First-principles data

Compound & Symmetry & Theory & Electronic contribution to the dielectric constant from r2SCAN & measured \\
\hline
InGeTaO6 & P312 & r²SCAN & 4.42 & - \\
AlSiS3 & R-3 & r²SCAN & 5.53 & - \\
SnLiP3O9 & P-1 & r²SCAN & 2.92 & - \\
Cd2GeI6 & R-3m & r²SCAN & 5.65 & - \\
WLiRbO4 & I-4 & r²SCAN & 2.45 & - \\
Ca3SrO4 & C2/m & r²SCAN & 3.53 & - \\
ZnCdSeS & R3m & r²SCAN & 5.96 & - \\
ZnHgO2 & P6_3/mmc & r²SCAN & 6.23 & - \\
lithium chlorite & P4_2/ncm & r²SCAN & 2.58 & - \\
langbeinite sulfate of potash magnesia & - & r²SCAN & 2.37 & - \\
LiCu2VSe4 & P-42m & r²SCAN & 6.19 & - \\
BaGeCl4 & P2_1 & r²SCAN & 3.55 & - \\
Ac3Al3Si3O12N2 & C2 & r²SCAN & 3.49 & - \\
nordenskiöldine (CaSnB2O6) & - & r²SCAN & 3.09 & - \\
Ag2TeCl6 & P-31m & r²SCAN & 5.98 & - \\
1T-SiS2 & P-3m1 & r²SCAN & 5.77 & - \\
rubidium aluminate & I-42d & r²SCAN & 2.71 & - \\
CdCaLi4O4 & P2/m & r²SCAN & 3.45 & - \\
rocksalt potassium iodide & - & r²SCAN & 2.78 & electronic permittivity = 2.7 (cubic) \\
kieserite (MgSO4·H2O) & - & r²SCAN & 2.38 & - \\
gamma-copper(I) iodide & F-43m & r²SCAN & 5.74 & electronic permittivity = 4.84 \\
BiTl3O3 & Cm & r²SCAN & 6.77 & - \\
MoLiNaO4 & P4_122 & r²SCAN & 3.02 & - \\
orthorhombic dicalcium silicide & - & r²SCAN & 12.65 & - \\
CuBiO2 & C2/c & r²SCAN & 6.02 & - \\
sodium alanate & I4_1/a & r²SCAN & 3.04 & - \\
Li2ZnSiO4 & Pc & r²SCAN & 2.84 & - \\
zincblende beryllium telluride & - & r²SCAN & 6.90 & electronic permittivity = 6.9 \\
Ge2SiO6 & C2 & r²SCAN & 2.73 & - \\
potassium orthovanadate & P2_13 & r²SCAN & 2.68 & - \\
TaO2Cl & Cmcm & r²SCAN & 4.72 & - \\
potassium pentafluorotellurate & Pbcm & r²SCAN & 2.11 & - \\